Computed values

We ran PBE on a zirconium-on-scandium substitution (Zr(Sc)) in cubic ScN (1 in 16) and found that its unit-cell edge length a is 4.515 Å, its mean dopant–neighbour distance over the 6 closest atoms is 2.241 Å and its atomic volume change ΔΩ/Ω0 is 0.275 %.

When an arsenic-on-germanium substitution (As(Ge)) in Y₄Ge₃ (I4̄3d, no. 220) (16.7% As) is calculated with r2SCAN, the unit-cell edge length a is 8.820 Å, the mean dopant–neighbour distance over the 8 closest atoms is 3.070 Å and the atomic volume change ΔΩ/Ω0 is -0.832 %.

We ran PBE+D3(BJ) on P substituting for Se in ZrTiS2Se2 (P-3m1) (12.5% P) and found that its unit-cell edge length a is 3.551 Å, its c-axis length is 11.49 Å, its mean dopant–neighbour distance over the 3 closest atoms is 2.433 Å and its atomic volume change ΔΩ/Ω0 is -1.490 %.

When Cd substituting for Ga (site 1 of 3) in Ga3AlP2As2 (Pmm2) (8.33% Cd) is calculated with PBE, the unit-cell edge length a is 3.968 Å, the b lattice parameter is 3.993 Å, the c-axis length is 11.36 Å, the mean dopant–neighbour distance over the 4 closest atoms is 2.573 Å and the atomic volume change ΔΩ/Ω0 is 1.289 %.

When SiGe₅N₈ (Pm, no. 6) is calculated with PBE, the unit-cell edge length a is 8.039 Å, the b lattice parameter is 3.081 Å and the c-axis length is 8.054 Å.

We ran r2SCAN on Sn2GeSiO8 (Pmmm) and found that its unit-cell edge length a is 3.001 Å, its b lattice parameter is 6.450 Å, its c-axis length is 6.475 Å, its theoretical density is 6.177 g/cm3, its mean distance to the closest neighbouring atom is 1.912 Å and its mean bond length at the Si site for 6-fold coordination is 1.896 Å.

When PbSnSTe (R3m) is calculated with PBE, the unit-cell edge length a is 4.377 Å and the c-axis length is 22.07 Å.

We ran r2SCAN on a gallium-on-germanium substitution (Ga(Ge)) (site 12 of 13) in Ge₁₃Si (R3m, no. 160) (7.69% Ga) and found that its unit-cell edge length a is 3.994 Å, its c-axis length is 68.90 Å, its mean dopant–neighbour distance over the 4 closest atoms is 2.464 Å and its atomic volume change ΔΩ/Ω0 is 0.218 %.

We ran PBEsol on γ-Co₂Zn₁₁ and found that its unit-cell edge length a is 8.764 Å. Experimentally, Co2Zn11 (I-43m) has a = 8.965 Å (single crystal, 293 K, single-crystal X-ray diffraction).

When a selenium-on-antimony substitution (Se(Sb)) (site 3 of 6) in InAlSb₂ (P3m1, no. 156) (1 in 18) is calculated with PBEsol, the unit-cell edge length a is 4.492 Å, the c-axis length is 21.89 Å, the mean dopant–neighbour distance over the 4 closest atoms is 2.747 Å and the atomic volume change ΔΩ/Ω0 is 0.050 %.

When a bismuth-on-germanium substitution (Bi(Ge)) in Si₂SnGe (P4̄m2, no. 115) (1 in 8) is calculated with r2SCAN, the unit-cell edge length a is 4.128 Å, the c-axis length is 5.831 Å, the mean dopant–neighbour distance over the 4 closest atoms is 2.722 Å and the atomic volume change ΔΩ/Ω0 is 2.822 %.

When a bismuth-on-germanium substitution (Bi(Ge)) (site 1 of 2) in Si₅CGe₄ (Imm2, no. 44) (25% Bi) is calculated with PBEsol, the unit-cell edge length a is 3.912 Å, the b lattice parameter is 19.07 Å, the c-axis length is 5.361 Å, the mean dopant–neighbour distance over the 4 closest atoms is 2.673 Å and the atomic volume change ΔΩ/Ω0 is 7.140 %.

When Sn₃PtSe₈ (P3̄m1, no. 164) is calculated with rev-vdW-DF2, the unit-cell edge length a is 3.847 Å and the c-axis length is 23.10 Å.

When Cd₂HgTe₃ (P3m1, no. 156) is calculated with PBEsol, the unit-cell edge length a is 4.600 Å and the c-axis length is 11.25 Å.

We ran PBE on Mg6SnPbO2 (I4/mmm) and found that its unit-cell edge length a is 6.224 Å and its c-axis length is 8.820 Å.

When a vanadium-on-titanium substitution (site 1 of 2) in WTi₃O₈ (Cmmm, no. 65) (1 in 6) is calculated with PBE, the unit-cell edge length a is 6.599 Å, the b lattice parameter is 6.702 Å, the c-axis length is 5.898 Å, the mean dopant–neighbour distance over the 6 closest atoms is 2.001 Å and the atomic volume change ΔΩ/Ω0 is -0.449 %.

When Be3Cd2Zn2Te7 (R3m) is calculated with PBEsol, the unit-cell edge length a is 4.222 Å and the c-axis length is 73.59 Å.

We ran PBE on a nitrogen-on-oxygen substitution (N(O)) in CeO₂ (I4/mmm, no. 139) (under +1.6% of biaxial strain in the (001) plane, 1 in 16) and found that its unit-cell edge length a is 3.925 Å, its c-axis length is 5.400 Å, its mean dopant–neighbour distance over the 4 closest atoms is 2.402 Å and its atomic volume change ΔΩ/Ω0 is -0.262 %.

When AlCu (P6̄m2, no. 187) is calculated with r2SCAN, the unit-cell edge length a is 2.745 Å, the c-axis length is 4.058 Å, the theoretical density is 5.677 g/cm3, the mean distance to the closest neighbouring atom is 2.575 Å and the closest atom–atom distance is 2.575 Å. As measured, AlCu (body-centered orthorhombic) has a density of 5.13 g/cm³.

We ran PBE on a hydrogen-on-oxygen substitution (H(O)) in α-Al₂O₃ (1 in 24) and found that its unit-cell edge length a is 4.819 Å, its c-axis length is 13.26 Å, its mean dopant–neighbour distance over the 4 closest atoms is 1.992 Å and its atomic volume change ΔΩ/Ω0 is 1.006 %.

We ran PBE on a tin-on-phosphorus substitution (Sn(P)) (site 1 of 4) in 2-MnP₄ (1 in 24) and found that its unit-cell edge length a is 5.184 Å, its b lattice parameter is 5.878 Å, its c-axis length is 5.908 Å, its mean dopant–neighbour distance over the 4 closest atoms is 2.453 Å and its atomic volume change ΔΩ/Ω0 is 3.209 %.

When a tellurium-on-iodine substitution (Te(I)) in AgI (I4/mmm, no. 139) (under -0.8% of biaxial strain in the (001) plane, 1 in 16) is calculated with PBEsol, the unit-cell edge length a is 4.198 Å, the c-axis length is 5.999 Å, the mean dopant–neighbour distance over the 6 closest atoms is 2.856 Å and the atomic volume change ΔΩ/Ω0 is -0.483 %.

We ran r2SCAN on m-HfO₂ and found that its unit-cell edge length a is 5.093 Å, its b lattice parameter is 5.159 Å, its c-axis length is 5.269 Å and its lattice parameter β (conventional cell) is 99.48 degrees. Experiment gives HfO2 (P21/c) a = 5.117, b = 5.175, c = 5.291 Å (on the paper's own axes).

When In2TeSe (P4/mmm) is calculated with PBE, the unit-cell edge length a is 4.315 Å and the c-axis length is 6.156 Å.

We ran r2SCAN on a gallium-on-silicon substitution (Ga(Si)) (next to 4 C) in Si₂CGe (P3m1, no. 156) (25% Ga) and found that its unit-cell edge length a is 3.434 Å, its c-axis length is 12.15 Å, its mean dopant–neighbour distance over the 4 closest atoms is 2.085 Å and its atomic volume change ΔΩ/Ω0 is 1.734 %.

When TiSiC₂ (P3m1, no. 156) is calculated with r2SCAN, the unit-cell edge length a is 3.194 Å and the c-axis length is 15.90 Å.

When Ge substituting for Ga (site 3 of 5) in Ga5PSb4 (R3m) (20% Ge) is calculated with PBE, the unit-cell edge length a is 4.329 Å, the c-axis length is 53.40 Å, the mean dopant–neighbour distance over the 4 closest atoms is 2.739 Å and the atomic volume change ΔΩ/Ω0 is 2.630 %.

When a gold-on-copper substitution (Au(Cu)) in L10 NiCu (P4/mmm, no. 123) (1 in 16) is calculated with PBEsol, the unit-cell edge length a is 2.481 Å, the c-axis length is 3.564 Å, the mean dopant–neighbour distance over the 12 closest atoms is 2.551 Å and the atomic volume change ΔΩ/Ω0 is 1.828 %.

When an aluminum-on-iron substitution (Al(Fe)) (site 1 of 2) in MnFe₂Ni₅ (Cmmm, no. 65) (25% Al) is calculated with PBEsol, the unit-cell edge length a is 4.976 Å, the b lattice parameter is 6.963 Å, the c-axis length is 5.022 Å, the mean dopant–neighbour distance over the 12 closest atoms is 2.497 Å and the atomic volume change ΔΩ/Ω0 is 0.703 %.

We ran PBEsol on an oxygen-on-fluorine substitution (O(F)) in cubic perovskite CsCdF₃ (4.17% O) and found that its unit-cell edge length a is 4.468 Å, its mean dopant–neighbour distance over the 2 closest atoms is 2.209 Å and its atomic volume change ΔΩ/Ω0 is 0.047 %.

We ran PBEsol on a sulfur-on-iodine substitution (S(I)) in a sheet of MgBrI (1 in 12) and found that its unit-cell edge length a is 3.929 Å, its vertical height h between the lowest and highest atoms is 3.361 Å, its mean dopant–neighbour distance over the 3 closest atoms is 2.432 Å and its relative change in area per atom is -2.713 %.

We ran PBE+D3(BJ) on a silicon-on-gallium substitution (Si(Ga)) (site 3 of 4) in Ga₄Se₃S (P3m1, no. 156) (6.25% Si) and found that its unit-cell edge length a is 3.739 Å, its c-axis length is 15.70 Å, its mean dopant–neighbour distance over the 4 closest atoms is 2.390 Å and its atomic volume change ΔΩ/Ω0 is -0.655 %.